| compound | symmetry | case | theory | result | lab value |
|---|---|---|---|---|---|
| Rh6CrMo | P-6m2 | double counting: fixed, bands: r2scan, kelvin: 600 | r²SCAN+DMFT at 600 K with a fixed double counting | relative DMFT spectral weight of the magnetic ions at the poorer gap edge (taken as 0 for no gap or a gap set by a wide band) 0.00 % | - |
| ScIr3B | Pm-3m | - | r²SCAN | cell volume per atom 14 Å³ per atom | volume = 12.79 Å³/atom (diffraction) |